Calculated properties

According to SevenNet-l3i5 (machine-learned potential), ZrHfSr₂O₆ (space group Pmma) has an ω_max(Γ) of the simulation cell of 782.8 cm^-1 and a ΔE vs. C2/m order of 1.028 meV/atom.

According to PBEsol, Ti4Si3Ge (space group P2/m) (+1.6% uniaxial strain along [001], other dimensions held) has a density of states N(E) averaged over approximately EF ± 0.2 eV of 0.529 states/eV per atom, an energy relative to the unstrained structure of 2.323 meV/atom and a stress along the uniaxial loading direction (positive for tension) of 3.926 GPa.

Measurements on unstrained TiN (Fm-3m) find a volume of 9.51 Å³/atom (diffraction). According to PBE, rock-salt TiN (space group Fm-3m) (+1.6% uniaxial strain along [111]) has an average volume per atom of 9.7 Å³/atom.

At the PBEsol level, Pb₂GeSiO₈ (space group C2/m) (remark: doubtful: it includes the strain energy of another functional's geometry) shows an E_form of -1.43 eV/atom.

According to PBE, Ni3Hg2Ga (space group P4/mmm) (+1.5% uniaxial strain along [110]) has a calculated Eg of 0.00 eV.

According to LDA, TiSiO₄ (titanium orthosilicate) (space group Cmmm) (+1.5% biaxial strain in the (001) plane) has an average volume per atom of 9.1 Å³/atom.

At the PBEsol level, CaBeO4 (space group P21/c) shows an average distance from the Be site to its 6 nearest neighbors of 1.937 Å.

At the PBEsol+D3(BJ) level, Cd₃Mg₃SeTe₅ (space group P3m1) (+4.5% shear strain between [11-20] and [1-100]) shows an electron band mass of 0.11 m_e.

According to HSE06@PBE, Ga₃In₂P₂As₃ (space group Cm) has a calculated Eg of 1.22 eV.

At the PBE level, CSi₃ (space group P3m1) shows a density of states N(E) averaged over approximately EF ± 0.2 eV of 0.162 states/eV per atom.

According to r2SCAN+rVV10, Sc₂Ge₂Se₅ (space group P3̄m1) has a calculated Eg of 0.95 eV.

According to PBE, alpha-titanium sesquioxide (remark: doubtful) has a density of states N(E) averaged over approximately EF ± 0.2 eV of 0.431 states/eV per atom.

At the GFN1-xTB (tight binding) level, zincblende SiGe (+1.5% biaxial strain in the (001) plane) (remark: doubtful: the gap is so narrow that the bands may be inverted) shows an electron band mass of 0.33 m_e.

At the PBEsol level, ZnMg₃O₄ (space group Pmmm) shows an average volume per atom of 9.4 Å³/atom.

At the PET-MAD-S 1.6 (machine-learned potential) level, MoGeSi (space group I4mm) (-2% biaxial strain in the (001) plane) shows an average volume per atom of 13.7 Å³/atom.

According to PET-OMat-S (machine-learned potential), Ga₂InAlSb₄ (space group P222) has an E_form of 0.04 eV/atom.

In the lab, SrHfO3 (cubic perovskite, Pm-3m) shows a band gap of 6.1 eV. According to HSE06, SrHfO₃ (strontium hafnate) (space group R3m) has a calculated Eg of 5.34 eV.

At the PBE level, NiZnInAs (space group P3m1) shows a calculated Eg of 0.00 eV.

According to PBEsol, TiSi₂O₆ (space group C2) (-0.5% biaxial strain in the (100) plane) has a harmonic mean of the directional hole effective masses of 2.772 m_e, an energy relative to the unstrained structure of 0.268 meV/atom and a direction-averaged in-plane stress σip (positive for tension) of -0.202 GPa.

At the PBEsol level, NbTa₃C₄ (space group Pm3̄m) shows an E_form of -0.66 eV/atom.

According to PBEsol, Ge2SeTe (space group P4/mmm) (at 1 GPa) has a frequency of the lowest Γ-point optical mode (negative values denote imaginary frequencies) of -94.81 cm^-1.

According to PET-MAD-S 1.6 (machine-learned potential), V₄C (space group Pm3̄m) has a bulk modulus B0 of 198 GPa.

According to PBEsol, MoW₃Si₈ (space group C2/m) (+3% biaxial strain in the (001) plane) has an a-axis length of 12.76 Å, a unit-cell parameter b of 3.297 Å, a unit cell dimension c of 8.382 Å, a volumetric mass density of 8.612 g/cm3, an average distance from each atom to its closest neighbor of 2.599 Å and a shortest Mo nearest-neighbour distance of 2.618 Å.

At the GLLB-SC level, Li₂AsPS₆ (space group Cm) (+3% biaxial strain in the (100) plane, other dimensions held) shows an electron band mass of 2.52 m_e.